DFT results

Ga3NSe3 in P-62m, at 1.5 GPa
functional: vdW-DF-cx
calculated energy band gap: 0.81 eV

Mo2LiO4 in Fd-3m, cubic
functional: r²SCAN
calculated energy band gap: 0.00 eV

PtHfS4 in P2/m, monoclinic, -1.2% biaxial strain in the (100) plane
functional: PBE0@PBE
calculated energy band gap: 1.86 eV

Nb2O5 in Pmmn
functional: HSE
calculated energy band gap: 3.59 eV
experimental value: Nb2O5 (phase not stated): band gap 3.4 eV (n-type)

Hg4ICl7 in Pm
functional: HSE06@PBE
calculated energy band gap: 1.60 eV

Sn6CuAg5 in P-3m1, trigonal
functional: GGA-PBEsol
calculated energy band gap: 0.00 eV

VPd4Si in Pmmn, orthorhombic
functional: WC
remark: not the ground state
calculated energy band gap: 0.00 eV

AlGa2N3 in Cm, monoclinic, +3% uniaxial strain along [100]
functional: HSE06@PBE
calculated energy band gap: 3.64 eV
experimental value: AlGa2N3 (alloy, P63mc): band gap 4.09 eV (film, photoluminescence peak)

GeSi2N4 in P21/m, monoclinic, +1.6% biaxial strain in the (001) plane, other dimensions held
functional: GFN1-xTB (tight binding)
calculated energy band gap: 3.34 eV

ordered Mg0.5Zn0.5O in P3m1, trigonal, +1% biaxial strain in the (11-20) plane
functional: LDA
calculated energy band gap: 1.87 eV
experimental value: Mg0.5Zn0.5O (alloy): band gap 4.5 eV (film)

Nb2TaC3 in Immm, orthorhombic, -1.5% uniaxial strain along [001]
functional: PW91
calculated energy band gap: 0.00 eV

ZrAsBr, free-standing 2D crystal, +1.2% uniaxial strain in its plane, at right angles to a shortest lattice vector
functional: PBE0@PBE
calculated energy band gap: 3.00 eV

Ba2ZrTiO6 in P4/mmm, +2.4% uniaxial strain along [110]
functional: GGA-PBEsol
calculated energy band gap: 1.69 eV
experimental value: unstrained Ba2ZrTiO6 (alloy, Pm-3m): band gap 3.3 eV (diffuse reflectance)

WTe2, sheet, -0.5% biaxial strain in its plane
functional: HSEsol
remark: doubtful: the step to a band edge, which was taken from another method's bands, may not hold here
calculated energy band gap: 1.74 eV

ZrCrCN in R3m, rhombohedral
functional: GGA-PBE
remark: not the ground state
calculated energy band gap: 0.00 eV

Al2ScLuO6 in I-42m, tetragonal
functional: PBEsol0
calculated energy band gap: 5.48 eV

RbYCdN2 in P222
functional: GGA-PBE
calculated energy band gap: 0.42 eV

2H-WSe2 in P63/mmc
functional: HSE
calculated energy band gap: 1.44 eV
experimental value: band gap 1.2 eV (2H)

InAuCs2Cl6 in Pmn21, orthorhombic
functional: HSE06@PBE
calculated energy band gap: 2.02 eV

FeAs2 in Pnnm, on the lattice of RuAs2
functional: GGA-PBE
calculated energy band gap: 0.20 eV
experimental value: unstrained FeAs2 (Pnnm): band gap 0.22 eV

tetragonal hafnium oxide
functional: GGA-PBE
calculated energy band gap: 4.73 eV
experimental value: HfO2 (phase not stated): band gap 5.9 eV

HfZr2O6 in Immm, at 5 GPa
functional: GGA-PBE
calculated energy band gap: 3.68 eV

V2ZrN3 in I4/mmm, tetragonal, on the lattice of ZrTi2N3
functional: GGA-PBEsol
calculated energy band gap: 0.00 eV

Ge2SbScTe5 in P3m1, trigonal, +3.6% biaxial strain in the (0001) plane
functional: r²SCAN
calculated energy band gap: 0.33 eV

LiScS2 in P3m1
functional: optB86b-vdW
calculated energy band gap: 0.69 eV

LaCuAsCl in R3m
functional: revPBE
calculated energy band gap: 1.94 eV

LaBa2SbO6 in R-3, rhombohedral, +0.75% shear strain between [1-100] and [11-20]
functional: HSE06@PBE
remark: doubtful: the k-points may have missed a band edge, or a crossing of bands
calculated energy band gap: 5.93 eV

potassium niobate in Pm-3m, cubic, +1.2% uniaxial strain along [111]
functional: GGA-PBE
calculated energy band gap: 1.49 eV

NiPt5Co10 in Pm, monoclinic
functional: GGA-PBEsol
calculated energy band gap: 0.00 eV

delafossite CuYO2 in R-3m, rhombohedral, +0.5% uniaxial strain along [0001]
functional: TASK
calculated energy band gap: 3.50 eV
experimental value: unstrained CuYO2 (phase not stated): optical gap 3.5 eV

Hf3TiCN3 in P4mm, -1% biaxial strain in the (110) plane
functional: MS2
calculated energy band gap: 0.00 eV

lead bromide in Cmce, orthorhombic, -1% biaxial strain in the (001) plane
functional: LDA
calculated energy band gap: 2.27 eV
experimental value: unstrained PbBr2 (Pnma): band gap 4.1 eV (8 K, two-photon excitation spectroscopy)